r²SCAN gives LaGa2 (P6/mmm, #191) ((11-20)-plane biaxial strain: -1.2%) a V/N of 23.4 Å³ per atom. In experiments on unstrained LaGa2 (P6/mmm), the volume is 23.72 Å³/atom (293 K, diffraction).
PBEsol predicts that Ba2CaRuSe6 (I4/m, #87) ((001)-plane biaxial strain: -2.4%) has a V/N of 25.8 Å³ per atom.
r²SCAN gives La2Pd (R-3m, #166) (remark: doubtful: it relaxed to a cell whose proportions differ from the given one's by over 8%) a V/N of 32.8 Å³ per atom.
SevenNet-l3i5 (machine-learned potential) gives Ca4HgPb2 (R-3m, #166) a V/N of 32.9 Å³ per atom.
rVV10 gives SnPbAs2 (R3m, #160) a V/N of 27.2 Å³ per atom.
rev-vdW-DF2 predicts that Cr2PdTe6 (P-31m, #162) (under uniaxial strain of -0.5% in the [11-20] direction) has a V/N of 25.2 Å³ per atom.
PBEsol gives AuPF6 (C2/c, #15) (remark: doubtful) a V/N of 15.9 Å³ per atom.
PET-MAD-S 1.6 (machine-learned potential) gives Al5CuSe6S2 (R3m, #160) a V/N of 20.1 Å³ per atom.
PET-MAD-S 1.6 (machine-learned potential) predicts that WPd7 (I4/mmm, #139) (at a pressure of 1.5 GPa) has a V/N of 14.8 Å³ per atom.
PET-MAD-S 1.6 (machine-learned potential) predicts that NaLi3Au4Br8 (R-3m, #166) has a V/N of 27.9 Å³ per atom.
HSE06 predicts that delafossite PtCoO2 (under uniaxial strain of -1% in the [1-100] direction) has a V/N of 10.1 Å³ per atom.
r²SCAN predicts that ordered Sc0.6In0.4N (Immm, #71) ((100)-plane biaxial strain: -1.5%) has a V/N of 11.6 Å³ per atom.
HSE06 predicts that Sc6C (P-31m, #162) has a V/N of 22.4 Å³ per atom.
PET-OMat-S (machine-learned potential) gives W2RuCo5 (Amm2, #38) (under uniaxial strain of -1.5% in the [010] direction) a V/N of 12.0 Å³ per atom.
rVV10 gives NaCl-type SnTe (under uniaxial strain of -0.8% in the [001] direction) a V/N of 33.4 Å³ per atom. In the lab, unstrained SnTe (Fm-3m) shows a volume of 31.45 Å³/atom (diffraction).
HSE06 gives Sn2Te3 (P1, #1) ((001)-plane biaxial strain: +1%) a V/N of 34.2 Å³ per atom.